First-principles data

crystal & symmetry & system & method & volume [Å³ per atom] & observed \\
\hline
rhombohedral CeC$_3$O$_6$H$_3$ & R3m & -1% biaxial strain in the (0001) plane & MACE-MPA-0 (machine-learned potential) & 10 & unstrained CeC3O6H3 (R3m): volume = 10.49 Å³/atom (296 K, diffraction) \\
orthorhombic TiTaMo$_2$ & Imm2 & +3% biaxial strain in the (100) plane & EAM (force field) & 17 & - \\